Calculated properties

formula & space group & system & experiment & method & remark & result \\
\hline
InGa5Sc2N8 & P-42m & - & - & DFT-PBEsol & - & lowest zone-center optical phonon frequency (negative if imaginary) 108.1 cm-1 \\
Ga$_2$InN$_3$ & C222$_1$, #20 & - & - & DFT (r2SCAN) & - & enthalpy of formation -0.43 eV/atom \\
Ni$_3$PtFe$_4$ & C2/m, #12 & +1.5% biaxial strain in the (001) plane & - & DFT-PBEsol & - & DOS within ~0.2 eV of E$_F$ 0.657 states/eV per atom; degree of spin polarisation around E$_F$ -49.48 %; largest atomic spin magnetic moment 2.809 μB \\
ordered Cd$_{0.5}$Hg$_{0.5}$S$_{0.5}$Se$_{0.5}$ & R3m, #160 & - & - & DFT-PBEsol & - & cell volume per atom 26.9 Å³/atom \\
monoclinic WO$_3$ & P2$_1$/c, #14 & -1% biaxial strain in the (001) plane & WO3 (monoclinic, P21/c): a = 7.297, b = 7.528, c = 7.68 Å (powder, P21/n setting, XRD Rietveld refinement, on the paper's own axes); unstrained WO3 (P21/c): density = 7.29 g/cm³ (298 K) & DFT-PBEsol & - & a 7.539 angstrom; unit-cell edge length b 7.424 angstrom; c lattice constant 7.742 angstrom; mass per unit volume 7.108 g/cm³; mean nearest-neighbor separation 1.810 angstrom; shortest O–neighbor distance in the first coordination shell 1.782 angstrom \\
ordered Hg$_{0.5}$Cd$_{0.5}$Se & P3m1, #156 & - & - & DFT-PBE & - & bulk modulus B 44 GPa \\
2H-WSe2 & P63/mmc & +2% biaxial strain in the (0001) plane, other dimensions held & unstrained WSe2 (P63/mmc): highest zone-centre phonon = 310 cm⁻¹ (resonant Raman scattering) & PBE+D3(BJ) & without LO-TO splitting & highest phonon wavenumber at q = 0 (without LO–TO splitting) 301 cm-1 \\
4H-SiC & P6$_3$mc, #186 & started as P63mc & SiC (3C, F-43m): smallest direct gap = 6.0 eV (298 K) & DFT-PBEsol & - & calculated direct gap E$_g$,dir 3.282 eV \\
AlInO$_3$ & R3m, #160 & - & - & MACE-MPA-0 (machine-learned potential) & - & enthalpy of formation -2.41 eV/atom \\
Al$_5$Ga$_2$As$_7$ & C2, #5 & C2 order with 43% unlike pairs & - & mBJ & - & calculated direct gap E$_g$,dir 2.407 eV \\
hcp Cu & - & - & - & DFT (r2SCAN) & - & lowest zone-center optical phonon frequency (negative if imaginary) 111.2 cm-1 \\
NbSbBr & P-6m2, #187 & -1% biaxial strain in the (0001) plane & - & rev-vdW-DF2 & - & a 3.268 angstrom; c lattice constant 15.06 angstrom; mass per unit volume 7.021 g/cm³; mean nearest-neighbor separation 2.793 angstrom; shortest Br–neighbor distance in the first coordination shell 2.677 angstrom; distance from Br to its farthest first-shell neighbor 2.677 angstrom \\
ordered CdS$_{0.5}$Se$_{0.5}$ & R-3m, #166 & -1.6% biaxial strain in the (0001) plane & - & PBE+D3 & - & calculated E$_g$ 0.00 eV \\
HfZrSn2Te8 & - & sheet, +1.5% biaxial strain in its plane & - & DFT (r2SCAN) & - & mean nearest-neighbor separation 2.909 angstrom; out-of-plane distance between the outermost atoms 3.593 angstrom; shortest Hf–neighbor distance in the first coordination shell 2.851 angstrom; distance from Hf to its farthest first-shell neighbor 2.977 angstrom \\
Cu2AlB2 & Cmmm & - & - & SevenNet-l3i5 (machine-learned potential) & - & cell volume per atom 10.4 Å³/atom \\
Ge$_2$Si & Pmn2$_1$, #31 & - & - & GFN1-xTB (tight binding) & - & bulk modulus B 74 GPa \\